Simulation summary

compound & symmetry & functional & remark & computed E_gap [eV] & experiment \\
\hline
chalcopyrite BeSiAs2 & - & HSE06 with spin-orbit coupling & - & 1.54 & - \\
GaS & R3m & r2SCAN & - & 2.15 & GaS (3-layer polytype, R3m): band gap = 2.53 eV (nanostructure, optical) \\
InSb-IV & Cmcm & r²SCAN+rVV10 & - & 0.00 & InSb (sphalerite, F-43m): band gap = 0.17 eV (300 K, direct) \\
rhombohedral MgAl2Te2S2 & R-3m & DD-RSH-CAM with spin-orbit coupling & - & 3.25 & - \\
rhombohedral Sr3HoRhO6 & R-3c & HSE06 & 4f levels left out & 4.10 & - \\
triclinic Ca2La2MgTi3O12 & P-1 & DD-r²SCANH with spin-orbit coupling & - & 4.23 & - \\
tetragonal Mg4MnS5 & I-4 & HSE06 & - & 4.05 & - \\
tetragonal Be2GeSiN4 & I-4 & DD-r²SCANH with spin-orbit coupling & - & 5.57 & - \\
orthorhombic Ba2Ga2O5 & Pbca & r2SCAN & - & 3.76 & - \\
Cd2GeS4 & I-42m & r2SCAN & - & 2.39 & - \\
orthorhombic HgSnS3 & C2221 & DD-RSH-CAM with spin-orbit coupling & - & 2.53 & - \\
Mg2Rh3P & P4132 & r2SCAN & - & 0.00 & - \\